Simulation summary

formula; symmetry; case; method; remark; result; lab value
epsilon-InSe; P-6m2; -; rev-vdW-DF2; -; calculated band gap 0.1 eV; band gap 1.31 eV (4 K, near-band-edge photoluminescence peak)
MnFePtAl3; I4/mmm; -; DFT-r2SCAN; doubtful; formation energy -0.5 eV/atom; -
SbTeBr; C2/m; neutral missing tellurium atom (v_Te), 36-atom simulation cell; r²SCAN+D3(BJ); -; "mean outward shift of the defect site's first shell of neighbours -0.230 Å; largest shift of a host atom 0.559 Å"; -
Mo2ZnO4; P-1; -; DFT-HSE06; -; density of states within about 0.4 eV of the Fermi level 0.138 states/eV per atom; -
In6AsSb5; P4mm; -; DFT (LDA); doubtful; density of states within about 0.4 eV of the Fermi level 0.340 states/eV per atom; -
Ba2Ag3In4Ga; P-4m2; -; WC; -; density of states within about 0.4 eV of the Fermi level 0.562 states/eV per atom; -
Ba2Zn(1 1 0) surface; I4/mmm; 5.7 Å thick film; DFT (LDA); doubtful: it includes the strain energy of another functional's geometry; surface energy 0.7 J/m2; -
K2YSbS4; P2/m; neutral yttrium antisite on the potassium site (Y_K) (site 1 of 2), 32-atom simulation cell; DFT (LDA); doubtful: the moment doesn't fit the electron count, so bands are partly filled on this k-mesh; "net spin moment of the cell 0.578 μB; largest spin moment on one atom 0.131 μB"; -
Sc5CO5; C2/m; neutral missing oxygen atom (v_O) (site 1 of 3), 33 atoms per supercell, pure elements as reference; r²SCAN+D3(BJ); doubtful: it includes the strain energy of another functional's geometry; formation energy 7.4 eV; -
La2HfZrPt2; Ibam; -; DFT-r2SCAN; -; "lattice constant a 6.691 Å; lattice constant b 13.78 Å; lattice constant c 6.689 Å; density 10.10 g/cm³; mean distance to the nearest neighbour 2.783 Å; shortest distance between two atoms 2.694 Å"; -
Cd2Zn3S3Se2; Imm2; -; DFT-r2SCAN; -; hole mass (harmonic mean over directions) 0.380 m_e; -
LaMnRuP2; I-4m2; neutral missing lanthanum atom (v_La), 25-atom simulation cell; DFT-HSE06; -; density of states within about 0.4 eV of the Fermi level 0.459 states/eV per atom; -
ZrTiMn4; -; thin film exposing the (10-10) face, thickness: approx. 12 Å; DFT-HSE06; -; density of states within about 0.2 eV of the Fermi level 0.598 states/eV per atom; -
MgHfSb(0 0 1) surface; P4/nmm; 22.0 Å thick film; r²SCAN+SOC; -; density of states within about 0.2 eV of the Fermi level 0.334 states/eV per atom; -
SnGe4; Imma; Sb substituting for Sn, 1 in 6; DFT-r2SCAN; -; density of states within about 0.4 eV of the Fermi level 0.194 states/eV per atom; -
Ti3Ir2CoGa2Al; Amm2; -; DFT (LDA); -; calculated band gap 0.0 eV; -